Simulation summary

[DFT-PBE] CoFe2Ni3Pd2 (space group C2/m), +1.6% (010) biaxial strain: total magnetic moment per atom = 1.26 μB per atom
[DFT-PBE] CoMgO2 (space group Cm) (remark: not the ground state): total magnetic moment per atom = 0.75 μB per atom
[HSE03] fluorite O2Pr (space group Fm-3m): total magnetic moment per atom = 0.33 μB per atom
[DFT-PBE] MnTe (space group P63/mmc) (remark: not the ground state): total magnetic moment per atom = 2.06 μB per atom
[WC] CuMgO2 (space group P-6m2) (remark: doubtful): total magnetic moment per atom = 0.00 μB per atom
[DFT-PBEsol] MnCoGa2 (space group I4/mmm): total magnetic moment per atom = 0.00 μB per atom [experiment: MnCoGa2 (Fm-3m): saturation moment per atom = 0.335 μB (5 K, magnetometry)]
[SCAN] B4Co3Ni5 (space group Amm2): total magnetic moment per atom = 0.41 μB per atom
[DFT (LDA)] CoMnO6Sr2 (space group P4/mmm), -3% uniaxial strain parallel to [110]: total magnetic moment per atom = 0.47 μB per atom
[DFT-PBEsol] CsF3Mo (space group Pm-3m), in the CsMnF3 lattice: total magnetic moment per atom = 0.00 μB per atom
[vdW-DF-cx] B2Co3Ni (space group Fmm2), +0.75% uniaxial strain parallel to [010]: total magnetic moment per atom = 0.39 μB per atom
[DFT-PBE] Co2Ni2PtSi3 (space group Pm): total magnetic moment per atom = 0.16 μB per atom
[DFT-PBE] NiAuP3 (space group C2/m): total magnetic moment per atom = 0.00 μB per atom
[DFT-r2SCAN] Fe4O8Sr2Y (space group Cmmm): total magnetic moment per atom = 0.06 μB per atom
[DFT-PBE] Cu2MnSnTe4 (space group I-42m): total magnetic moment per atom = 0.57 μB per atom
[DFT-r2SCAN] BrCoPRb (space group Cc): total magnetic moment per atom = 0.50 μB per atom
[DFT-r2SCAN] CsK2VF7 (space group P4/mbm): total magnetic moment per atom = 0.09 μB per atom